MnPtNi₄ [Cmmm] / AM05 (remark: doubtful: it includes the strain energy of another functional's geometry) / E_f -0.10 eV per atom
ordered Ti₂NiSi₁.₅Ge₀.₅ [Amm2] / MACE-MPA-0 (machine-learned potential) / arithmetic mean of the Voigt and Reuss shear moduli 85.51 GPa / Hill-averaged Young's modulus 218.1 GPa / Poisson's ratio (Voigt–Reuss–Hill average) 0.275 / longitudinal acoustic velocity (polycrystalline average) 7.088 km/s / speed of sound (shear waves, polycrystal) 3.948 km/s / Debye temperature (elastic) 541.8 K
RuGa₂ [P4/mmm] / PET-MAD-S 1.6 (machine-learned potential) / atomic volume 16.8 Å^3/atom
HfIrNi [Cmcm] / r²SCAN+rVV10 / atomic volume 15.4 Å^3/atom
InGaS₃ [Cmc2₁] / r²SCAN+D3(BJ) / a 3.763 Å / b 19.20 Å / lattice parameter c 6.153 Å / volumetric mass density 4.194 g/cm^3 / avg. NN distance rNN 2.327 Å / shortest S–neighbor distance in the first coordination shell 2.230 Å [observed: a = 3.811, b = 19.06, c = 6.194 Å (on the paper's own axes)]
ScCr₄C₄ [I4/m], uniaxial strain ε = +0.5% along [110] / r2SCAN meta-GGA / lattice parameter c 3.066 Å / volumetric mass density 5.406 g/cm^3 / avg. NN distance rNN 1.959 Å / shortest C–neighbor distance in the first coordination shell 1.888 Å / distance from carbon to the furthest atom in its first coordination sphere 1.951 Å / mean transverse strain ε_trans -0.194 %
La₂PtPd [Pmc2₁] / PET-OMat-S (machine-learned potential) / bulk modulus 76 GPa
Ti₃MoAl₈ [Cm] / PET-OMat-S (machine-learned potential) / E_f -0.37 eV per atom
CsNpCuS₃ [Cmcm], uniaxial strain ε = +3% along [010] / DFT-LDA / atomic volume 24.3 Å^3/atom [observed: unstrained CsNpCuS3 (Cmcm): volume = 25.55 Å³/atom (100 K, diffraction)]
Sn₂Ta₂O₇ [C2/m], +3% biaxial strain parallel to (001), zero out-of-plane strain / DFT (PBEsol) / orientationally averaged effective hole mass (harmonic average) 0.983 m_e / total energy per atom referenced to zero strain 17.09 meV/atom / average in-plane normal stress (+ tensile, − compressive) 6.464 GPa
ScGa2AlN4 [Pm] / DFT (PBEsol) / calculated energy gap 2.76 eV
C₁₄H₁₄N₄O₄ [P1̄] / HSE06+D3 / calculated lowest direct band-gap energy E_dir 3.198 eV
Ba₂RuPdZn [Imm2] / DFT (PBEsol) / electronic DOS in a window of about ±0.2 eV centered on the Fermi energy 0.498 states/eV per atom
Pd2AsTe [P-6m2] / r²SCAN+D3(BJ)-ATM+SOC / electronic DOS in a window of about ±0.2 eV centered on the Fermi energy 0.526 states/eV per atom / avg. Fermi velocity vF 5.834 10⁵ m/s
Sr2UP2O10 [C2/m] / r2SCAN meta-GGA / E_f -3.07 eV per atom
Y₃NbO₇ [Cmcm] / DFT (PBEsol) / atomic volume 12.8 Å^3/atom
P2Br3I3 [P-6], at 3 GPa / SCAN+rVV10 / electronic DOS in a window of about ±0.2 eV centered on the Fermi energy 0.907 states/eV per atom
V5CrFe4 [P4/mmm] / DFT (PBEsol) (remark: doubtful: the run may have ended in a false, metastable or unconverged electronic or spin state) / electronic DOS in a window of about ±0.2 eV centered on the Fermi energy 1.173 states/eV per atom / electron spin polarization in an energy window around EF 24.03 % / orbital moment of the most magnetic element 0.008 μB
Ni₃Ga [I4/mmm] / r2SCAN meta-GGA / atomic volume 11.1 Å^3/atom
CoRhAg₁₄ [Cmmm] / r2SCAN meta-GGA (remark: doubtful: it includes the strain energy of another functional's geometry) / E_f 0.12 eV per atom
Ni₂Cu₄SnSb₇ [Pm] / r2SCAN meta-GGA / E_f 0.03 eV per atom
Cr₄IrRhSi₂ [P4̄m2] / PET-OMat-S (machine-learned potential) / atomic volume 12.7 Å^3/atom
LiVRhTl [F4̄3m] / DFT-LDA / electron effective mass 0.58 m_e
NbPd3Pt5 [Imm2] / MACE-MPA-0 (machine-learned potential) / arithmetic mean of the Voigt and Reuss shear moduli 77.19 GPa / Hill-averaged Young's modulus 208.3 GPa / Poisson's ratio (Voigt–Reuss–Hill average) 0.349 / longitudinal acoustic velocity (polycrystalline average) 4.518 km/s / speed of sound (shear waves, polycrystal) 2.173 km/s / Debye temperature (elastic) 290.7 K
WNi₃AlGa [P4mm] / MS-PBEl / atomic volume 12.2 Å^3/atom
C₂H₄FNS [P1̄], P = 1 GPa / HSE06+D3 / calculated lowest direct band-gap energy E_dir 4.158 eV
ZnAlPSe [R3m] / HSE06 hybrid DFT / atomic volume 21.6 Å^3/atom
PbTaNO₂ [Imma] / SevenNet-0 (machine-learned potential) / arithmetic mean of the Voigt and Reuss shear moduli 86.37 GPa / Hill-averaged Young's modulus 224.2 GPa / Poisson's ratio (Voigt–Reuss–Hill average) 0.298 / longitudinal acoustic velocity (polycrystalline average) 5.336 km/s / speed of sound (shear waves, polycrystal) 2.864 km/s / Debye temperature (elastic) 398.0 K
NbWMoCo₅ [Amm2] / optB88-vdW / net magnetic moment μ 0.09 Bohr magnetons per atom
FeCo₁₅Ni₄ [P4/mmm], P = 2.5 GPa / MEAM (force field) / atomic volume 10.9 Å^3/atom
YSc₃Sb₃Te [Immm], Immm-ordered, unlike-pair fraction 50% / r2SCAN meta-GGA / electronic DOS in a window of about ±0.4 eV centered on the Fermi energy 0.363 states/eV per atom / relative energy vs. Amm2 ordering 15.12 meV/atom
manganese telluride [P6₃/mmc], (0001) plane strained biaxially by +1% / r2SCAN meta-GGA / largest local spin magnetic moment μ_spin 4.148 μB [observed: unstrained MnTe (NiAs type, P63/mmc): ordered moment = 5 μB (for Mn)]